{"compound": "Ti₅Ru₃", "space_group": "P4/mmm, #123", "system": "(100) in-plane biaxial strain of +1.6%", "method": "HSE06", "calculated energy gap [eV]": 0.00}
{"compound": "SrCaSi₄O₁₀", "space_group": "P1, #1", "method": "PBEsol", "calculated energy gap [eV]": 4.77}
{"compound": "Rb₂SiSb₂", "space_group": "Ibam, #72", "system": "(010)-plane biaxial strain: +1%, cell clamped out of plane", "method": "DD-r²SCANH", "calculated energy gap [eV]": 1.56}
{"compound": "Pb₂CdSeO₆", "space_group": "Fm-3m, #225", "method": "HSE06", "calculated energy gap [eV]": 2.16}
{"compound": "RhAgPtNiAl₄", "space_group": "Pmmm, #47", "method": "HSE12s", "calculated energy gap [eV]": 0.00}
{"compound": "CaMnO2", "space_group": "P4/mmm", "system": "spins parallel", "method": "HSE06", "calculated energy gap [eV]": 0.00}
{"compound": "In4Te3", "space_group": "Pnnm", "system": "-4.5% biaxial strain in the (100) plane", "method": "r2SCAN", "calculated energy gap [eV]": 0.00, "experimental value": "unstrained In4Te3 (Pnnm): band gap = 0.46 eV"}
{"compound": "Pd₂NiSn₄", "space_group": "R-3m, #166", "method": "HSEsol", "calculated energy gap [eV]": 0.00}
{"compound": "RbGaHf₂O₆", "space_group": "P4/mmm, #123", "system": "(110) in-plane biaxial strain of +4.5%", "method": "GLLB-SC", "calculated energy gap [eV]": 3.99}
{"compound": "MnFe5Ni2", "space_group": "Pmmm", "method": "PBEsol", "calculated energy gap [eV]": 0.00}
{"compound": "RbCuF₆", "space_group": "R-3m, #166", "method": "ωB97X", "calculated energy gap [eV]": 7.59}
{"compound": "ZnGaSnBi₃", "space_group": "Imm2, #44", "system": "[001], [100] shear strain component = +6.75%", "method": "PBEsol", "calculated energy gap [eV]": 0.00}
{"compound": "RbTe", "space_group": "P-62m, #189", "system": "under an applied pressure of 1 GPa", "method": "PBEsol", "calculated energy gap [eV]": 0.25}
{"compound": "Sn₂Zr₂Se₇Te", "space_group": "Pm, #6", "method": "HSE06+D3(BJ)", "calculated energy gap [eV]": 0.00}
{"compound": "ordered InTe₀.₅Se₀.₅", "space_group": "P-6m2, #187", "method": "PBEsol+D3(BJ)", "calculated energy gap [eV]": 0.00}
{"compound": "NaSbO3", "space_group": "Cmcm", "system": "-1% uniaxial strain along [010]", "method": "LAK", "calculated energy gap [eV]": 1.97, "experimental value": "unstrained NaSbO3 (ilmenite, R-3): band gap = 3.6 eV"}
{"compound": "Ba₃NiO₄", "space_group": "R-3c, #167", "method": "PBEsol", "calculated energy gap [eV]": 0.56}
{"compound": "CuBS₂", "space_group": "P2₁, #4", "system": "uniaxial [001] strain of -0.75%", "method": "DD-RSH-CAM", "calculated energy gap [eV]": 2.50, "experimental value": "CuBS2 (I-42d): optical gap = 3.61 eV (at an unstated temperature, by diffuse reflectance, on a powder)"}
{"compound": "Ba₂BiNbO₆", "space_group": "I4/m, #87", "method": "HSE06", "calculated energy gap [eV]": 3.32, "experimental value": "Ba2BiNbO6 (double perovskite, R-3): band gap = 2.8 eV (film, 300 K, UV-vis-NIR absorption)"}
{"compound": "LaCo2Ga", "space_group": "P63/mmc", "system": "on the lattice of LaPd2Ga", "method": "BEEF-vdW", "calculated energy gap [eV]": 0.00}
{"compound": "Te3Se4", "space_group": "C2/m", "system": "at 6 GPa", "method": "HSE06+D3(BJ)", "calculated energy gap [eV]": 0.00}
{"compound": "Ag₂AlInS₂Te₂", "space_group": "C2, #5", "method": "HSE06", "calculated energy gap [eV]": 1.64}
{"compound": "K2SrCd2Te4", "space_group": "C2/m", "system": "-2.4% biaxial strain in the (010) plane, other dimensions held", "method": "PBEsol", "calculated energy gap [eV]": 1.14}
{"compound": "AlN", "method": "HLE17", "calculated energy gap [eV]": 4.88, "experimental value": "band gap = 6.2 eV (adamantine, 300 K)"}